Within GGA-PBEsol, Zn3BeSTe3 (#160) is found to have an average electron effective mass of 0.16 m₀.
In3Ga2AlAs6 (Pmm2) was studied in rVV10 (remark: doubtful: it includes the strain energy of another functional's geometry), where its ΔHf equals -0.25 eV/atom.
CsBr (P63/mmc) (started as P63/mmc) was studied in r2SCAN meta-GGA (remark: without LO-TO splitting), where its ω_max(Γ) equals 92 cm-1. Measurements on CsBr (Pm-3m) find a highest zone-centre phonon of 76.39 cm⁻¹ (measured phonon dispersion).
Within MS0, AlGaZn2Ca (#119) is found to have a cell volume per atom of 18.8 Å3/atom.
Within DFT-LDA, RhMoZrHf (#216) is found to have a cell volume per atom of 16.8 Å3/atom.
Within PET-MAD-S 1.6 (machine-learned potential), Ge7C (#38) (under biaxial strain of -0.8% in the (001) plane) is found to have a cell volume per atom of 19.7 Å3/atom.
Within MACE-MPA-0 (machine-learned potential), NiCu2Co (#12) is found to have an ω_max(Γ) of the simulation cell of 268.6 cm-1 and a ΔE_mix vs. R-3m CoNi3 and R-3m CoCu3 of 20.63 meV/atom.
Ag2Mg3Sr (#191) was studied in HSE06 hybrid DFT, where its average DOS within approximately ±0.2 eV of the Fermi level equals 0.427 states/eV per atom.
Cs2HfBr6 (R-3m) was studied in PET-MAD-S 1.6 (machine-learned potential), where its ΔHf equals -2.05 eV/atom. Measurements on Cs2HfBr6 (Fm-3m) find a formation enthalpy of -1793 kJ/mol (298 K).
ScRbTe2 (#166) ([1-100] axis strained uniaxially by -0.5%) was studied in GGA-PBEsol, where its strain energy per atom equals 0.113 meV/atom and its uniaxial stress (+ tensile, − compressive) equals -0.220 GPa.
Bi3S3O2 (#139) (+3% strain along the [100] axis, no transverse cell relaxation) was studied in HISS, where its calculated band gap Eg equals 0.93 eV.
Within PET-OMat-S (machine-learned potential), Co2WB4 (#71) is found to have a ΔHf of -0.34 eV/atom.
Within TM, AgLuRb2Cl6 (#225) is found to have a cell volume per atom of 28.5 Å3/atom.
Within r2SCAN meta-GGA, BeHg3SeTe3 (#25) is found to have a ΔHf of -0.25 eV/atom.
Within MACE-MPA-0 (machine-learned potential), La2MnCoSi6 (Amm2) is found to have a cell volume per atom of 17.3 Å3/atom.
ordered AlP0.25Sb0.75 (#115) was studied in GGA-PBEsol (remark: without LO-TO splitting), where its ω_max(Γ) equals 376 cm-1.
Within DFT-LDA, Al5MoSc2 (#107) is found to have an average DOS within approximately ±0.2 eV of the Fermi level of 0.483 states/eV per atom.
Within rMS-RPBEl, InCsSe (#12) is found to have a calculated band gap Eg of 1.33 eV.
Within GGA-PBEsol, Al3GaAsSb3 (#160) ([1-100] axis strained uniaxially by -3%) is found to have a strain energy per atom of 6.502 meV/atom and a uniaxial stress (+ tensile, − compressive) of -2.498 GPa.
strontium zinc oxide (#62) (external pressure of 8 GPa) was studied in PET-MAD-S 1.6+D3(BJ) (machine-learned potential) (remark: without LO-TO splitting), where its ω_max(Γ) equals 626 cm-1.
W7Cu (C2/m) was studied in GGA-PBEsol, where its calculated band gap Eg equals 0.00 eV.
Within HSE06 hybrid DFT, ScNaSSe (#156) is found to have a ΔHf of -1.79 eV/atom.
Sc4PAsBi2 (#10) was studied in HSEsol+SOC, where its calculated band gap Eg equals 0.00 eV.
Ge11C5 (P3m1) was studied in GGA-PBEsol, where its lowest zone-centre optic mode frequency (negative when imaginary) equals -383.0 cm-1.
Within GGA-PBEsol, AgLuSrSe3 (#63) is found to have an average electron effective mass of 0.63 m₀.
K2FeGeTe4 (I-42m) was studied in HSE06 hybrid DFT (remark: doubtful: the cell isn't fully relaxed), where its calculated band gap Eg equals 0.92 eV.
InGeTe2 (#166) (under biaxial strain of -1.5% in the (0001) plane) was studied in GGA-PBEsol (remark: doubtful), where its strain energy per atom equals 2.311 meV/atom.
ordered Mg0.5Zn0.5Te (#26) was studied in GGA-PBEsol, where its cell volume per atom equals 30.6 Å3/atom.
ordered InP0.8Sb0.2 (#160) was studied in PET-OMat-S (machine-learned potential) (remark: without LO-TO splitting), where its ω_max(Γ) equals 308 cm-1.
BiLaNa2Te2S2 (#10) was studied in GGA-PBEsol, where its Debye temperature from elastic wave velocities equals 210.2 K.
Within r2SCAN meta-GGA, MgNi2Ga (P4/mmm) is found to have an average DOS within approximately ±0.2 eV of the Fermi level of 0.532 states/eV per atom, a Fermi velocity averaged over the Fermi surface of 4.760 10⁵ m/s, a G_Hill of 56.15 GPa, a modulus of elasticity (Hill average) of 148.0 GPa, a stiffness matrix element C11 of 212.4 GPa and a stiffness matrix element C12 of 74.83 GPa.
Within r2SCAN meta-GGA, SrIr2As2 (I4/mmm) is found to have a cell volume per atom of 20.2 Å3/atom.